{"compound": "Y2ScGaN4", "space_group": "R-3m", "method": "PET-OMAD-S (machine-learned potential)", "remark": "without LO-TO splitting", "ω_max(Γ) [cm^-1]": 613}
{"compound": "SiGeO4", "space_group": "Cmmm", "method": "vdW-DF-C09", "average volume per atom [Å^3/atom]": 8.8}
{"compound": "Zn2STe", "space_group": "P-4m2", "system": "+1.5% biaxial strain in the (001) plane", "method": "LDA", "calculated smallest direct gap [eV]": 0.883}
{"compound": "vacancy-ordered double perovskite rubidium hexachlorostannate(IV)", "system": "at 1 gigapascals", "method": "GGA-PBEsol", "calculated smallest direct gap [eV]": 2.316, "experiment": "Rb2SnCl6 (Fm-3m) at ambient pressure: optical gap 4.42 eV (powder, diffuse reflectance)"}
{"compound": "rock-salt TiN", "space_group": "Fm-3m", "system": "+0.8% uniaxial strain along [111]", "method": "GGA-PBEsol", "remark": "without LO-TO splitting", "ω_max(Γ) [cm^-1]": 533}
{"compound": "zinc-blende ZnSe", "space_group": "F-43m", "system": "at 1.5 gigapascals", "method": "GGA-PBE", "electron effective mass m* [m_0]": 0.09, "experiment": "ZnSe (cubic, F-43m) at ambient pressure: electron mass 0.17 m_e"}
{"compound": "yttrium nickel borocarbide", "space_group": "I4/mmm", "system": "ε_biax = -1% in the (001) plane", "method": "MACE-MPA-0 (machine-learned potential)", "average volume per atom [Å^3/atom]": 10.7}
{"compound": "Nb2TaTi", "space_group": "Fm-3m", "method": "PET-MAD-S 1.6 (machine-learned potential)", "isotropic aggregate VP [km/s]": 3.965, "polycrystalline shear wave velocity [km/s]": 1.424, "Debye temperature from elastic constants [K]": 184.2}
{"compound": "AlBAs2", "space_group": "P-4m2", "system": "at 4 GPa", "method": "GW (G₀W₀@PBE)", "calculated smallest direct gap [eV]": 1.250}
{"compound": "WSi2C3", "space_group": "P3m1", "method": "r2SCAN+SOC", "E_form [eV per atom]": 0.06}
{"compound": "ordered InSb0.75P0.25", "space_group": "P-43m", "method": "GGA-PBEsol", "Voigt–Reuss–Hill shear modulus [GPa]": 21.68, "Young's modulus (Voigt–Reuss–Hill average) [GPa]": 56.42, "highest zone-center phonon frequency of the computed cell [cm^-1]": 273.4, "energy relative to the composition-weighted average of InP and InSb in their F-43m forms [meV atom⁻¹]": 33.26, "Hill-averaged Poisson ratio": 0.301, "empirically estimated Vickers hardness [GPa]": 3.273}
{"compound": "LaRuSi", "space_group": "P4/nmm", "method": "r²SCAN", "density of states within about 0.2 eV of the Fermi energy [states/eV per atom]": 0.699, "directionally averaged bare plasma frequency [eV]": 3.526, "ωp (basal plane) [eV]": 3.305, "c-axis Drude plasma frequency [eV]": 3.933, "direction-averaged ρλ [10⁻¹⁶ Ω m²]": 15.45, "ab-plane ρ × λ [10⁻¹⁶ Ω m²]": 17.52}